Calculated properties

| Crystal | Space group | Case | Method | Remark | Result | experiment |
|---|---|---|---|---|---|---|
| TiP-type ZrAs | P63/mmc | - | r²SCAN | - | calculated density 6.73 g/cm³; signed distance to the hull of all other phases (positive above) -221 meV per atom; atomization energy per atom 5.60 eV atom⁻¹; total density of states (TDOS) at E_F 0.34 per eV per atom | - |
| Co3Mg2O8 | P-1 | - | r2SCAN+U | - | ΔE_f -1.58 eV atom⁻¹ | - |
| Ge2Te3 | P-31m | - | Boltzmann equation in r2SCAN+rVV10 | without scattering by electrons | ratio of maximum to minimum directional lattice thermal conductivity at 300 K from the Boltzmann transport equation with the r2SCAN functional 2.52; smallest eigenvalue of the κ_L tensor at 300 K (r2SCAN-BTE) 0.95 W/m·K | - |
| MoTa3 | Immm | - | the Boltzmann equation for a metal (on r2SCAN's electron-phonon coupling, with PBEsol's spin-orbit correction) | - | electron mean free path λ at 300 K (r2SCAN, with any SOC correction) 5.6 nm; ρ_ph(300 K) 15.69 uOhm cm; electrical resistivity of a square nanowire 8 nm wide at 300 K (r2SCAN, with any SOC correction) 16.3 uOhm cm; Drude momentum relaxation time of electrons at 300 K in r2SCAN, with any spin-orbit coupling correction included 8.6 fs; r2SCAN electrical resistivity anisotropy ratio (max/min, including any SOC correction) 2.56; phonon-limited resistivity at 300 K along the most conductive direction (r2SCAN, with any spin-orbit correction) 10.59 uOhm cm | - |
| SbSc3Te2 | P-3m1 | - | r²SCAN | - | phonon-limited resistivity at 300 K along the most conductive direction (r2SCAN) 38.33 uOhm cm; ρ_max/ρ_min over crystal directions in r2SCAN 1.16; electrical resistivity due to phonon scattering at 77 K, calculated with Ziman's formula and the r2SCAN functional 7.83 uOhm cm; temperature coefficient of the phonon-limited resistivity at 300 K in r2SCAN 0.351 % per K; Drude relaxation time at 300 K (r2SCAN) 6.2 fs; unscreened plasma frequency ω_p from the r²SCAN functional 4.33 eV | - |
| Hf3Sc | Pm-3m | - | r²SCAN | - | calculated density 10.61 g/cm³; signed distance to the hull of all other phases (positive above) 112 meV per atom; atomization energy per atom 5.67 eV atom⁻¹; total density of states (TDOS) at E_F 1.61 per eV per atom | - |
| Mo3NZn2 | P4_132 | - | r²SCAN | - | compression modulus 242 GPa | - |
| Nb4Si5V2 | Ibam | - | r2SCAN with the coupling to phonons | - | electronic heat capacity coefficient calculated with r2SCAN, after any correction for spin-orbit interaction 24.35 mJ/(mol K²) | - |
| mullite-type Bi2Ga4O9 | - | - | r2SCAN, of the electrons alone, at long wavelengths | - | double refraction 0.059; optical refractive index 2.075 | refractive index 2.113 (at 580 nm, middle principal value, prism method) |
| crichtonite-type BaMn3O38Ti18 | - | - | r2SCAN+U | the magnetic order is undecided | net spin moment 0.18 μ_B/atom | - |
| BLaPt2 | P6_222 | (11-22) surface plane | r²SCAN | - | work function 3.45 eV | - |
| Ag2HgSe2SiTe2 | C2 | - | HSE06 | - | computed direct gap E_g^dir 1.01 eV | - |
| Al3O12Sc2Y3 garnet | - | - | r²SCAN | - | volume per atom 11.7 Å3/atom | volume 11.55 Å³/atom (diffraction) |
| Ga5S21Y9 | R3 | - | HSE06 | - | computed E_g (with SOC) 2.59 eV; calculated density 4.10 g/cm³; signed distance to the hull of all other phases (positive above) 34 meV per atom | - |
| chalcopyrite BeSnAs2 | I-42d | - | Boltzmann equation in the hybrid HSE06 | - | relative coherence contribution to the lattice thermal conductivity at 300 K (BTE, HSE06) 0.42 %; lattice thermal conductivity anisotropy ratio κ_max/κ_min at 300 K (BTE, HSE06) 1.13; lattice thermal conductivity along the least conductive direction at 300 K (BTE, HSE06) 25.04 W/m·K; mode-averaged relative phonon linewidth ⟨Γ/ω⟩ (HSE06 + BTE, 300 K) 0.26 %; directionally averaged HSE06 κ_L at 300 K 27.1 W/m·K | - |
| SiTeS | P21/c | - | r2SCAN+rVV10 with independent particles and HSE06's gap, at long wavelengths | - | static birefringence Δn (IPA) 0.267; n(0) (IPA) 2.47 | - |